Computed values

DFT-r2SCAN run on AuIn4 [Ccce] finished: energy of formation = -0.16 eV/atom
vdW-DF run on LaIr3Si2 [P6/mmm] finished: energy of formation = -0.86 eV/atom
AM05 run on CdHgTe₃Zn [No. 44] (remark: doubtful: it includes the strain energy of another functional's geometry) finished: energy of formation = -0.26 eV/atom
DFT-PBEsol run on YPt5 [P6/mmm] finished: energy of formation = -0.65 eV/atom
PET-OMat-S (machine-learned potential) run on Cd₃HgS₂Se₂ [No. 25] finished: energy of formation = -0.51 eV/atom
DFT-PBE run on ZrTiSi2 [Pmc21] finished: energy of formation = -0.83 eV/atom
rev-vdW-DF2 run on MoSeS (molybdenum sulfoselenide) [No. 164] finished: energy of formation = -0.85 eV/atom
DFT-PBE run on isoferroplatinum (FePt₃) (remark: not the ground state) finished: energy of formation = -0.20 eV/atom; vs measured: formation enthalpy -82.78 kJ/mol (high-temperature direct synthesis calorimetry)
DFT-PBEsol run on AsIn₂Sb [No. 156] finished: energy of formation = -0.10 eV/atom
SevenNet-l3i5 (machine-learned potential) run on CoTi [No. 187] (remark: doubtful: it relaxed to a cell whose proportions differ from the given one's by over 8%) finished: energy of formation = -0.28 eV/atom; vs measured: CoTi (Pm-3m): formation enthalpy -82.6 kJ/mol (298 K, direct synthesis calorimetry)
revPBE run on C₂ScTa [No. 166] finished: energy of formation = -0.77 eV/atom
PET-OMat-S (machine-learned potential) run on 27R-SiC [R3m] finished: energy of formation = -0.26 eV/atom; vs measured: SiC (phase not stated): formation enthalpy -65.3 kJ/mol, or -0.338 eV/atom (298 K)
DFT-PBEsol run on AsGaInSb [No. 156] finished: energy of formation = -0.07 eV/atom
DFT-r2SCAN run on CuGeSeTe [No. 123] finished: energy of formation = -0.02 eV/atom
DFT (LDA) run on Li2PdH4 [I4/mmm] finished: energy of formation = -0.43 eV/atom
DFT-PBE run on Ba₂Ga₂HgO₆ [No. 166] (remark: doubtful: it includes the strain energy of another functional's geometry) finished: energy of formation = -1.60 eV/atom
DFT-PBEsol run on O₄SnW [No. 123] (remark: doubtful: it includes the strain energy of another functional's geometry) finished: energy of formation = -1.61 eV/atom; vs measured: O4SnW (phase not stated): formation enthalpy -1163 kJ/mol (298 K)
DFT-PBEsol run on cinnabar-phase mercury(II) selenide finished: energy of formation = -0.11 eV/atom; vs measured: HgSe (sphalerite, F-43m): formation enthalpy -58.6 kJ/mol
DFT (LDA) run on Nb₂P₃Ta [No. 71] finished: energy of formation = -0.64 eV/atom
PET-MAD-S 1.6 (machine-learned potential) run on CsBr₂Cl (caesium dibromochloride) [No. 123] finished: energy of formation = -1.23 eV/atom
PET-MAD-S 1.6 (machine-learned potential) run on Cd₂SeTe [No. 156] finished: energy of formation = -0.66 eV/atom
PET-OMat-S (machine-learned potential) run on NaRbNbSe2 [P3m1] finished: energy of formation = -0.61 eV/atom
PBEsol+D3 run on ZnO (zinc monoxide) [No. 129] finished: energy of formation = -1.04 eV/atom; vs measured: ZnO (wurtzite, P63mc): formation enthalpy -350.5 kJ/mol (298.15 K)
DFT-PBEsol run on CeCuO₄Zn [No. 107] finished: energy of formation = -1.89 eV/atom
r2SCAN+rVV10 run on cubic lead hafnium oxide [No. 221] finished: energy of formation = -2.78 eV/atom
DFT-PBE run on CN₂Nb₂V [No. 187] (remark: doubtful: it includes the strain energy of another functional's geometry) finished: energy of formation = -0.80 eV/atom
vdW-DF run on As₂GePb [No. 160] (remark: doubtful: it includes the strain energy of another functional's geometry) finished: energy of formation = 0.12 eV/atom
r2SCAN+rVV10 run on GeLi₂O₆W [No. 83] finished: energy of formation = -2.11 eV/atom
MACE-MPA-0 (machine-learned potential) run on LaO₈Si₂Ta [No. 82] finished: energy of formation = -3.00 eV/atom
rev-vdW-DF2 run on Mo₄SeTe₇ [No. 6] finished: energy of formation = -0.30 eV/atom
DFT (LDA) run on HgSTeZn [No. 160] finished: energy of formation = -0.32 eV/atom
MACE-MPA-0 (machine-learned potential) run on GeSi [No. 6] finished: energy of formation = 0.01 eV/atom